Simulation summary

[PBE] tetragonal LaFe₂Ge₂ in I4/mmm: electronic density of states near the Fermi level (within about 0.2 eV) = 0.808 states/eV per atom
[PBEsol] monoclinic SnSi₅Ge₆ in Cm, ε_[010] = +0.5%, uniaxial: ΔE vs. the undeformed cell = 0.215 meV atom⁻¹, axial stress under uniaxial loading (tensile positive) = 0.646 GPa
[PW91] CuAlTe2 in I-42d: volume = 28.6 Å3/atom
[PBEsol] tetragonal Li₃PS₄ (lithium thiophosphate) in I4̄2m, ε_[110] = -1%, uniaxial (remark: doubtful): m_e* = 1.11 m0
[PBEsol] tetragonal Ba₂GaSbO₆ in P4/mmm: incompressibility = 143 GPa
[LDA] MoF in Fm-3m, at 10 GPa: calculated band gap E_g = 0.00 eV
[PBEsol] orthorhombic LiGaO₂ (lithium gallate) in Imma: volume = 8.5 Å3/atom; vs lab value: LiGaO2 (Pna21): volume = 10.75 Å³/atom (diffraction)
[RPBE] CdTiO2Se in P4/mmm: E_form = -1.65 eV/atom
[PET-OMAD-S (machine-learned potential)] trigonal In₃P₂Sb in P3m1: volume = 28.2 Å3/atom
[PBEsol] monoclinic Na₂Zn₂O₃ in P2₁/c, biaxial ε_∥ = -1.2%, (100) plane: hole eff. mass (directional harmonic avg.) = 0.650 m0, ΔE vs. the undeformed cell = 1.818 meV atom⁻¹, mean in-plane normal stress in the tension-positive convention = -1.432 GPa
[r²SCAN] defect chalcopyrite cadmium gallium selenide in I4̄: unit cell dimension a = 5.814 Å, lattice constant c = 10.81 Å, density = 5.160 g/cc, average nearest-neighbour interatomic distance = 2.456 Å; vs lab value: a = 5.73 Å (thiogallate type (defect chalcopyrite)), density = 5.32 g/cm³ (defect chalcopyrite)
[LDA] rhombohedral ordered Sc₀.₅Ga₀.₅N in R3̄m: hole eff. mass (directional harmonic avg.) = 0.665 m0